First-principles data

cubic Y2O3 (space group Ia-3, No. 206)
functional: r2SCANh
volume: 15 Å³/atom
experimental value: volume 14.81 Å³/atom (diffraction)

double perovskite Nd2ZnIrO6
functional: r²SCAN
volume: 12 Å³/atom

WTeSe (space group P-3m1, No. 164)
functional: r2SCAN+rVV10
volume: 24 Å³/atom

Pd2Te (space group Pnma, No. 62)
functional: r²SCAN
volume: 19 Å³/atom

Ti3GeN (space group Cmcm, No. 63)
functional: r²SCAN
volume: 13 Å³/atom

AgAlCl4 (space group I-4, No. 82)
functional: r²SCAN
volume: 28 Å³/atom

rock-salt LuS (space group Fm-3m, No. 225)
functional: r²SCAN
volume: 19 Å³/atom
experimental value: volume 18.85 Å³/atom (diffraction)

NdCu3S3 (space group P-31m, No. 162)
functional: HSE
volume: 19 Å³/atom

SmSbTe (space group P4/nmm)
functional: r²SCAN
volume: 29 Å³/atom

InI2 (space group Pnna, No. 52)
functional: HSE
volume: 47 Å³/atom
experimental value: volume 42.98 Å³/atom (diffraction)

BaPt2Al (space group Pnma, No. 62)
functional: r²SCAN
volume: 22 Å³/atom

CuAlSeS (space group I2_12_12_1, No. 24)
functional: r²SCAN
volume: 20 Å³/atom

BaNi4O8 (space group R-3m, No. 166)
functional: r2SCAN+U
volume: 14 Å³/atom

TbHI2 (space group R3m, No. 160)
functional: r²SCAN
volume: 28 Å³/atom

RhPSe (space group P213)
functional: r2SCAN+rVV10
volume: 16 Å³/atom

BaSnGe3O9 (space group P-6c2)
functional: r²SCAN
volume: 15 Å³/atom
experimental value: volume 15.04 Å³/atom (diffraction)

cubic Laves phase LaAl2 (space group Fd-3m, No. 227)
functional: r2SCAN+rVV10
volume: 22 Å³/atom

AgIn2AsTe2 (space group Cc, No. 9)
functional: r2SCAN+rVV10
volume: 32 Å³/atom

Gd6NiTe2 (space group P-62m, No. 189)
functional: r²SCAN
volume: 27 Å³/atom

Co4NiCd5 (space group P4/mmm)
functional: r²SCAN
volume: 15 Å³/atom

B1 RaSe
functional: r2SCAN+rVV10
volume: 39 Å³/atom

Al4SnO8 (space group C2/m, No. 12)
functional: r²SCAN
volume: 11 Å³/atom

WZnAl2 (space group I4/mmm, No. 139)
functional: r²SCAN
volume: 15 Å³/atom

4H-GaSe
functional: r2SCAN+D4
volume: 25 Å³/atom
experimental value: volume 24.41 Å³/atom (diffraction)